DFT results

Task: estimate the DFT-r2SCAN result for the (10-14) surface of LuZnGaO4 (R3m) (remark: may be polar).
Answer: surface energy 1.4 J/m2

Task: estimate the DFT-r2SCAN result for chalcopyrite BeSnAs2 (I-42d).
Answer: κ_lat along the a axis at 300 K from the phonon Boltzmann equation in r2SCAN 26.69 W/m·K, κL along b at 300 K (r2SCAN, phonon BTE) 26.69 W/m·K, phonon thermal conductivity along the c axis at 300 K from r2SCAN Boltzmann transport calculations 24.05 W/m·K, mean free path above which phonons carry half of the heat at 300 K (Boltzmann transport, r²SCAN) 237.0 nm, isotropic average of the lattice thermal conductivity tensor at 300 K without isotopic disorder (phonon Boltzmann equation, r2SCAN meta-GGA) 27.64 W/m·K and four-phonon contribution to the total scattering rate of heat-carrying phonons at 300 K (BTE, r2SCAN) 7.5 %

Task: estimate the DFT-r2SCAN result for Y3As2Te (P-3m1).
Answer: formation energy -1.8 eV atom⁻¹

Task: estimate the DFT-r2SCAN result for Ti5FeCo6 (Immm).
Answer: formation energy -0.4 eV atom⁻¹

Task: estimate the r2SCAN+U, with HSE06's ε∞ result for V2Si2O7 (P-1).
Answer: highest Γ-point phonon frequency including LO–TO splitting 1289 1/cm

Task: estimate the Boltzmann equation in r2SCAN+U result for Cu5O2(PO4)2 (P-1) (temperature: 300) (remark: without scattering by spins).
Answer: mean phonon thermal conductivity κph at 300 K calculated using r2SCAN with a Hubbard U correction 1.63 W/m·K, r2SCAN+U BTE phonon thermal conductivity κph in the direction of poorest heat conduction at 300 K 1.06 W/m·K and κL,max/κL,min at 300 K from the r²SCAN+U phonon BTE 2.04

Task: estimate the DFT-r2SCAN result for Er11Ir4Tl9 (Cmmm) (remark: 4f moments left out).
Answer: magnetization M 0.0 μB/atom

Task: estimate the HSE06+D3 result for beta-InSe (temperature: 300).
Answer: lattice part of the thermal conductivity parallel to c at 300 K (Boltzmann transport theory, HSE06 hybrid DFT) 2.10 W/m·K
As measured, InSe (R3m) has a thermal conductivity of 0.76 W/(m K) (along c, 295 K, time-domain thermoreflectance).